First-principles data

rhombohedral Cu4S16Zr7 (R3m)
functional: r²SCAN
band gap pressure coefficient: -34.6 meV/GPa
calculated dE_g/d ln V: 2.30 eV
calculated hydrostatic deformation potential of the lowest direct gap (dE/d ln V): 2.30 eV
incompressibility K: 66.5 GPa

cubic Ba2YbCmO6 (Fm-3m)
functional: r2SCAN shifted to the HSE06 gap
maximum theoretical PV efficiency for a 0.5-micrometer-thick absorber (direct absorption only): 24.9 %

monoclinic RhTa5 (C2/m)
functional: r²SCAN
bulk modulus: 223 GPa

orthorhombic PdSbZr (Pnma)
functional: r²SCAN
absorptive part of the interband relative permittivity at 0.5 eV: 43
absorptive part of the interband relative permittivity at 0.75 eV: 26
absorptive part of the interband relative permittivity at 1 eV: 24
absorptive part of the interband relative permittivity at 1.25 eV: 21
absorptive part of the interband relative permittivity at 1.5 eV: 20
absorptive part of the interband relative permittivity at 2 eV: 18

PdAuS2 (R-3m)
functional: r²SCAN
hyperbolic spectral bandwidth Δ(ħω): 0.05 eV
absorptive part ε_2 of the interband dielectric function averaged from 800 to 2500 nm: 8.5

tetragonal GaPd12Sb3 (P4/mmm)
functional: r²SCAN
4d orbital population per Pd atom (occupied states): 9.4
palladium 4d band centre (filled states only, Fermi level at zero): -3.13 eV
4s orbital population per Ga atom (occupied states): 1.3
gallium 4s band centre (filled states only, Fermi level at zero): -6.66 eV
4p orbital population per Ga atom (occupied states): 1.9
gallium 4p band centre (filled states only, Fermi level at zero): -4.13 eV

cubic BiKNa2 (Fm-3m)
functional: r2SCAN+rVV10
average electron effective mass: 0.07 m0

Y3Ag2Zn7 (R-3m)
functional: r²SCAN
absorptive part of the interband relative permittivity at 0.5 eV: 119
absorptive part of the interband relative permittivity at 0.75 eV: 68
absorptive part of the interband relative permittivity at 1 eV: 34
absorptive part of the interband relative permittivity at 1.25 eV: 22
absorptive part of the interband relative permittivity at 1.5 eV: 14
absorptive part of the interband relative permittivity at 2 eV: 7.3

monoclinic AuCuS3Se (P21/m)
functional: r²SCAN
elastic stiffness constant C44: 28.9 GPa
elastic stiffness constant C55: 27.4 GPa
elastic stiffness constant C66: 24.3 GPa
elastic stiffness constant C15: 1.7 GPa
elastic stiffness constant C25: 6.9 GPa
elastic stiffness constant C35: 16.1 GPa

orthorhombic SiV5 (Cmmm)
functional: r²SCAN
unscreened Drude plasma energy: 3.73 eV
minimum principal-axis bare plasma energy ħω_p,min: 3.51 eV
ħω of the lowest plasmon: 20.59 eV
solar absorptance of an opaque sample: 40 %
daylight transmittance of a 10 nm film: 19 %
hyperbolic spectral bandwidth Δ(ħω): 0.00 eV

ilmenite-type nickel titanate
functional: r2SCAN+U
largest on-site spin moment (sphere-integrated): 1.69 μB
lab value: ordered moment = 2.25 μB (powder, for Ni, neutron diffraction)

La2MgRh4Ge3 (P-4m2)
functional: r²SCAN
V_zz(La): -4.58 ×10²¹ V/m²
La quadrupolar asymmetry parameter η_Q: 0.91
magnitude of the La quadrupole coupling constant: 22.8 MHz
highest nuclear quadrupole resonance frequency of lanthanum: 4.45 MHz
V_zz(Mg): 0.27 ×10²¹ V/m²
Mg quadrupolar asymmetry parameter η_Q: 0.00